GaGeSb (P-3m1, trigonal) by SevenNet-l3i5 (machine-learned potential) (remark: without LO-TO splitting) -> highest Γ-point phonon frequency 221 cm⁻¹
Pb3SiGe4 (Amm2, orthorhombic) by HSE06 hybrid DFT (remark: without LO-TO splitting) -> highest Γ-point phonon frequency 318 cm⁻¹
ordered Hf0.5Zr0.5Mo2 (F-43m, cubic) by DFT (PBEsol) (remark: without LO-TO splitting) -> highest Γ-point phonon frequency 338 cm⁻¹
Hg7Se3Te4 (R3m, rhombohedral) by PET-MAD-S 1.6 (machine-learned potential) (remark: without LO-TO splitting) -> highest Γ-point phonon frequency 169 cm⁻¹
copper tin sulfide Cu2SnS3 (Imm2, orthorhombic), +1% biaxial strain parallel to (001) by DFT (PBEsol) (remark: without LO-TO splitting) -> highest Γ-point phonon frequency 337 cm⁻¹
LaTaN2O (Ima2, orthorhombic) by SevenNet-0 (machine-learned potential) (remark: doubtful; without LO-TO splitting) -> highest Γ-point phonon frequency 782 cm⁻¹
LiSi2P3 (Imm2), +2.25% shear strain between [001] and [100] by DFT (PBEsol) (remark: without LO-TO splitting) -> highest Γ-point phonon frequency 518 cm⁻¹
In4N2PAs (Pm, monoclinic), shear strain of +2.25% between the [010] and [001] directions by DFT (PBEsol) (remark: without LO-TO splitting) -> highest Γ-point phonon frequency 490 cm⁻¹
Nb-Os compound Nb11Os (Immm, orthorhombic), under 3 GPa pressure by DFT (PBEsol) (remark: without LO-TO splitting) -> highest Γ-point phonon frequency 247 cm⁻¹
InCu3O2 (P2) by DFT (PBEsol) (remark: without LO-TO splitting) -> highest Γ-point phonon frequency 658 cm⁻¹
ordered Mg0.2Cd0.8S0.4Se0.6 (R3m, rhombohedral), lattice fixed to that of MgZn4S2Se3 by DFT (PBEsol) (remark: without LO-TO splitting) -> highest Γ-point phonon frequency 440 cm⁻¹
SnPtS2Se2 (C2/m, monoclinic), +1.6% axial strain along [001] at fixed cross-section by HSE06+D3(BJ) (remark: without LO-TO splitting) -> highest Γ-point phonon frequency 335 cm⁻¹
Sc3SeS2 (Immm, orthorhombic) by MACE-MPA-0 (machine-learned potential) (remark: without LO-TO splitting) -> highest Γ-point phonon frequency 297 cm⁻¹
Ag2CuSiTe4 (I-42m, tetragonal), +2% uniaxial strain parallel to [001] by DFT (PBEsol) (remark: without LO-TO splitting) -> highest Γ-point phonon frequency 319 cm⁻¹
RaHfO3 (Pm-3m) by PET-MAD-S 1.6 (machine-learned potential) (remark: without LO-TO splitting) -> highest Γ-point phonon frequency 433 cm⁻¹
SrIrGe2 (R-3m), +0.75% biaxial strain in the (0001) plane by DFT (PBEsol) (remark: without LO-TO splitting) -> highest Γ-point phonon frequency 196 cm⁻¹
TlGeSbI6 (P312) by PET-OMat-S (machine-learned potential) (remark: without LO-TO splitting) -> highest Γ-point phonon frequency 147 cm⁻¹
ordered Hf0.5Zr0.5TaGe (I4mm, tetragonal), +0.5% uniaxial strain parallel to [110] by DFT (PBEsol) (remark: without LO-TO splitting) -> highest Γ-point phonon frequency 242 cm⁻¹
GeS (R-3m, rhombohedral) by r2SCAN+rVV10 (remark: without LO-TO splitting) -> highest Γ-point phonon frequency 347 cm⁻¹
calcium rhodium nitride CaRhN (P4/mmm, tetragonal) by optB88-vdW (remark: without LO-TO splitting) -> highest Γ-point phonon frequency 830 cm⁻¹
CsCl-type FeSi by DFT-LDA (remark: without LO-TO splitting) -> highest Γ-point phonon frequency 332 cm⁻¹ [measured: FeSi (cubic B20, P213): highest zone-centre phonon = 454 cm⁻¹ (single crystal, 4 K, far-infrared reflectivity)]
rubidium gold fluoride RbAuF6 (R-3m, rhombohedral), lattice fixed to that of CsAuF6 by CAM-B3LYP (remark: without LO-TO splitting) -> highest Γ-point phonon frequency 642 cm⁻¹
zirconium aluminum carbide Zr3AlC (Pm-3m, cubic) by HISS (remark: without LO-TO splitting) -> highest Γ-point phonon frequency 616 cm⁻¹
calcium gold arsenide Ca2AuAs (Fm-3m, cubic) by PET-OMat-S (machine-learned potential) (remark: without LO-TO splitting) -> highest Γ-point phonon frequency 180 cm⁻¹